formula  space group  system  method  remark  result  experiment
BaPb2Te3 (barium lead telluride)  Immm  -  PET-OMat-S (machine-learned potential)  -  cell volume per atom 39 Å3/atom  -
MgRuIn  Pmmm  -  GGA-PBEsol  -  formation energy from the elements 0.0 eV/atom  -
Zr3Ti6C2N  C2/m  -  PET-MAD-S 1.6 (machine-learned potential)  -  formation energy from the elements -0.7 eV/atom  -
YAgAs (yttrium silver arsenide)  P-6m2  fixed YPdAs cell  HSE06  -  density of states N(E) averaged over approximately E_F ± 0.2 eV 0.434 states/eV per atom; average band velocity magnitude at E_F 5.384 10⁵ m/s  -
alpha-CdSO4  -  -  r²SCAN  without LO-TO splitting  maximum zone-center phonon frequency (no LO-TO splitting) 1140 cm⁻¹  -
K2AcScSe4  P2/m  -  GGA-PBEsol  -  formation energy from the elements -1.7 eV/atom  -
InAl5AsSb5  P3m1  (11-20) biaxial strain, ε = +1.5%  HSE06  -  cell volume per atom 30 Å3/atom  -
InGa2Al3Sb6  P3m1  -  HISS+SOC  -  cell volume per atom 30 Å3/atom  -
SrYAgSeTe2  Cmcm  -  GGA-PBEsol  doubtful  average high-frequency dielectric constant 9.439; static refractive index n(0) averaged over directions 3.072  -
KAuICl  R3m  -  GGA-PBEsol  -  a 5.217 Å; length of lattice vector c 22.63 Å; ρ 3.720 g/cc; average nearest-neighbour interatomic distance 2.555 Å  -
Cd4S2SeTe  I-4  -  Stillinger-Weber (force field)  -  modulus of rigidity (Hill average) 31.74 GPa; E_Hill 79.64 GPa; single-crystal elastic constant C11 89.00 GPa; single-crystal elastic constant C12 36.70 GPa; single-crystal elastic constant C13 36.83 GPa; single-crystal elastic constant C33 87.78 GPa  -
In4GaAsBi4  Imm2  -  HSE06  -  computed band gap E_g 0.0 eV  -
ZrSnPtS6  P3m1  -  r²SCAN+D3(BJ)  -  cell volume per atom 21 Å3/atom  -
LaNbS4 (lanthanum niobium sulfide)  I41/a  -  r²SCAN+D3(BJ)  -  average high-frequency dielectric constant 7.608; static refractive index n(0) averaged over directions 2.758  -
CaMoN2  P63/mmc  -  GGA-PBEsol  -  modulus of rigidity (Hill average) 162.4 GPa; E_Hill 396.5 GPa; single-crystal elastic constant C11 441.5 GPa; single-crystal elastic constant C12 154.8 GPa; single-crystal elastic constant C13 109.1 GPa; single-crystal elastic constant C33 503.2 GPa  -
CsN3 (cesium nitride)  R-3m  -  PET-OMat-S (machine-learned potential)  -  formation energy from the elements -0.2 eV/atom  CsN3 (I4/mcm): formation enthalpy = -4.7 kcal/mol (298 K)
W2TiMoSe8 (tungsten titanium molybdenum selenide)  P3m1  -  HSE06  doubtful: the gap is so narrow that the bands may be crossed or inverted  computed E_g^dir 1.294 eV  -
YAuP2 (yttrium gold phosphide)  I-4m2  -  r²SCAN  -  density of states N(E) averaged over approximately E_F ± 0.2 eV 0.250 states/eV per atom; average band velocity magnitude at E_F 5.058 10⁵ m/s; Drude plasma energy ħω_p averaged over directions 3.202 eV; intraband plasma frequency ω_p (E ∥ ab) 3.319 eV; intraband plasma energy for polarisation parallel to the c axis 2.953 eV; direction-averaged resistivity scaling figure of merit (ρ_0λ) 31.93 10⁻¹⁶ Ω m²  -
LaCuSnS3  P21/m  -2% biaxial strain in the (001) plane  GGA-PBEsol  without LO-TO splitting  maximum zone-center phonon frequency (no LO-TO splitting) 301 cm⁻¹  -
Ga3C (gallium carbide)  R-3m  -  GGA-PBEsol  -  ρ 6.501 g/cc; average nearest-neighbour interatomic distance 2.304 Å; a 3.186 Å; length of lattice vector c 19.28 Å; average distance from the Ga site to the atoms in its nearest-neighbour shell 2.712 Å  -
Na2Te (sodium telluride)  P4/nmm  -  SevenNet-l3i5 (machine-learned potential)  -  cell volume per atom 30 Å3/atom  Na2Te (Fm-3m): volume = 32.60 Å³/atom (diffraction)
Ti2Pt2GeSi  R3m  (0001) biaxial strain, ε = -1%  PBEsol+DMFT  -  highest long-lived on-site d-electron moment in the paramagnetic (PM) phase 0.020 μ_B; largest instantaneous d-shell magnetic moment 1.577 μ_B  -
intermetallic ZrAuInSn  Pmmm  -  GGA-PBEsol  -  formation energy from the elements -0.4 eV/atom  -
intermetallic Rh2In3  P-3m1  uniaxial strain ε = -2.4% along [0001]  HISS  -  lowest zone-center optical phonon frequency (negative if imaginary) 105.2 cm⁻¹  -
In2AlGaS4  C2  -  sX-LDA  -  computed E_g^dir 1.759 eV  -
Ta2CSe2  C2/m  -  HSE06+D3(BJ)  -  density of states N(E) averaged over approximately E_F ± 0.4 eV 0.165 states/eV per atom  -
PdGa2  I4/mcm  -  r²SCAN  -  lowest zone-center optical phonon frequency (negative if imaginary) 62.68 cm⁻¹  -
Cd5S2SeTe2  R3m  -  GGA-PBEsol  -  cell volume per atom 29 Å3/atom  -
kotulskite (PdTe)  P63/mmc  (0001) biaxial strain, ε = +0.5%  GGA-PBEsol  -  lowest zone-center optical phonon frequency (negative if imaginary) 71.83 cm⁻¹  -
RaSrF2  R-3m  -  HSE06  -  computed band gap E_g 0.0 eV  -
Ta3Nb3Mo2WMn3  Imm2  -  r²SCAN-L  doubtful: it includes the strain energy of another functional's geometry  enthalpy of mixing ΔH_mix from the F-43m end members TaNbMoMn and TaNbWMn -0.362 meV/atom  -
CaFeOS  Cmc21  -  r²SCAN  -  net spin moment 0.0 μB per atom  -